Computed values

Within WC, rocksalt FeO ((111) plane strained biaxially by +2.4%, remaining dimensions unchanged) is found to have a net spin moment of 2.00 μ_B/atom.
Within GGA-PBEsol, Co3 Rh3 W2 (Amm2, #38) (under uniaxial strain of +3% in the [001] direction) is found to have a net spin moment of 0.18 μ_B/atom.
Within GGA-PBEsol, N3 V1 Zr2 (I4/mmm, #139) is found to have a net spin moment of 0.21 μ_B/atom.
Within GGA-PBEsol, Cu1 Ni1 (P-6m2, #187) (remark: doubtful) is found to have a net spin moment of 0.06 μ_B/atom.
Within GGA-PBEsol, Co3 Ga2 Mn3 N2 (Pmmm, #47) (ε_biax = -1% in the (100) plane) is found to have a net spin moment of 0.18 μ_B/atom.
Na6Cr6NiO14 (R-3) was studied in PBE+U, where its net spin moment equals 0.67 μ_B/atom.
Within PBE+U, SrMn2V2O8 (R-3) is found to have a net spin moment of 0.00 μ_B/atom.
Within GGA-PBE, Fe4PtNi3 (C2/m) (+2% biaxial strain in the (001) plane) is found to have a net spin moment of 1.61 μ_B/atom.
Co1 La2 Ni1 Se6 (R-3, #148) was studied in GGA-PBE, where its net spin moment equals 0.09 μ_B/atom.
SbTiO3 (P4mm) was studied in rev-vdW-DF2 (remark: not the ground state), where its net spin moment equals 0.00 μ_B/atom.
Within r²SCAN, F18 Li6 Mn2 Ti1 (P-3m1, #164) is found to have a net spin moment of 0.22 μ_B/atom.
Fe1 Se1 (P63/mmc, #194) (under uniaxial strain of -0.75% in the [1-100] direction) was studied in GGA-PBEsol, where its net spin moment equals 0.89 μ_B/atom.
Within PW91, Eu1 Ge2 Pd2 (P4/nmm, #129) is found to have a net spin moment of 1.38 μ_B/atom.
Within r²SCAN, Ga1 O5 Sr2 V1 (Ima2, #46) is found to have a net spin moment of 0.00 μ_B/atom.
Mn2Ag4GaSi (R-3m) was studied in SCAN, where its net spin moment equals 1.07 μ_B/atom.
Within r²SCAN, O6 Sb1 V2 (P42nm, #102) is found to have a net spin moment of 0.33 μ_B/atom.
Within revPBE, Ag1 Br6 Cr1 K2 (Fm-3m, #225) is found to have a net spin moment of 0.30 μ_B/atom.
Experiment gives unstrained MnSn0.166667Zn0.166667C0.333333 (alloy, Pm-3m) a saturation moment per atom of 0.192 μB (1.8 K, isothermal magnetization M(H)). Within GGA-PBEsol, C2 Mn6 Sn1 Zn1 (P4/mmm, #123) (under uniaxial strain of +3.6% in the [100] direction) is found to have a net spin moment of 0.87 μ_B/atom.
Within GGA-PBEsol, Fe5 Mn1 Ni6 (P4/mmm, #123) (ε_biax = -1% in the (001) plane) is found to have a net spin moment of 1.43 μ_B/atom.
Within GGA-PBEsol, La3 O9 Sc2 Ti1 (Cmmm, #65) is found to have a net spin moment of 0.04 μ_B/atom.
Au1 Co1 Mg1 (Amm2, #38) (pressurized to 10 GPa) was studied in r²SCAN, where its net spin moment equals 0.57 μ_B/atom.
Fe6CoPt (P4/mmm) was studied in GGA-PBEsol, where its net spin moment equals 2.26 μ_B/atom.
Ni2SiO4 (Fd-3m) (spins ferromagnetic) was studied in r²SCAN, where its net spin moment equals 0.57 μ_B/atom.
Within GGA-PBE, Ge1 Ni2 Y1 (Pnma, #62) is found to have a net spin moment of 0.00 μ_B/atom.